DFT results

Crystal & Space group & Case & Method & Remark & Result & measured \\
\hline
V$_{20}$PdSi$_4$C$_7$(011) surface & Cmm2 & - & r2SCAN & - & surface energy 2.51 J/m² & - \\
Pt$_3$O$_4$ & Pm$\bar{3}$n & - & r2SCAN & - & energy of formation -0.57 eV per atom & Pt3O4 (phase not stated): formation enthalpy = -39 kcal/mol (298 K) \\
MgCuAs(101) surface & Pnma & - & PBEsol & - & work function 3.15 eV & - \\
K$_2$Ga$_4$O$_7$ & P$\bar{3}$1m & neutral vacant oxygen site & r²SCAN+rVV10 & - & change of the net moment by a vacancy 0.00 μB & - \\
LiCePd2As2 & P-3m1 & - & r2SCAN & - & energy of formation -0.98 eV per atom & - \\
BaFe2Al9 & P6/mmm & - & r2SCAN & - & bulk modulus 79 GPa & bulk modulus = 75 GPa (295 K, synchrotron powder XRD to 7 GPa) \\
CoAl$_3$ & C2/m & - & r2SCAN & - & density 4.07 g/cm³; energy above competing phases 1 meV/atom; cohesive energy 4.24 eV/atom; states at Fermi level 0.24 per eV per atom & - \\
CaTm$_2$O$_4$ & Cmcm & - & r2SCAN & 4f moments left out & net moment 0.00 μB per atom & - \\
Be(0001) surface & P6$_3$/mmc & - & r2SCAN & - & work function 5.39 eV & work function = 5.1 eV (single crystal, (0001) face, photoelectric) \\
Ti$_2$Cr$_2$C$_3$(001) surface & C2/m & - & r2SCAN & - & surface energy 2.26 J/m² & - \\
ordered CdTe$_{0.8}$S$_{0.2}$ & R3m & neutral vacant sulfur site, S-rich growth conditions & r2SCAN & - & defect formation energy 2.53 eV & - \\
ordered Sr$_{0.25}$Ca$_{0.75}$O & R$\bar{3}$m & - & a hybrid's calculation of manganese's light (HSE06 ΔSCF on r²SCAN+U's structure, scaled to measurement) & - & energy of Mn²⁺'s emission 2.153 eV & - \\
La$_3$AuO & Pm$\bar{3}$m & - & r²SCAN+rVV10 & - & net moment 0.00 μB per atom & - \\
Sr$_2$CaTeO$_6$ & P2$_1$/c & - & a hybrid's calculation of manganese's light (HSE06 ΔSCF on r²SCAN+U's structure, scaled to measurement) & - & energy of Mn²⁺'s emission 2.283 eV & - \\
Fe$_7$Co$_4$Ga & P$\bar{1}$ & - & r2SCAN & - & net moment 2.20 μB per atom & - \\
Ca16AlMo15O48 & P-1 & - & r²SCAN+U & - & energy of formation -2.67 eV per atom & - \\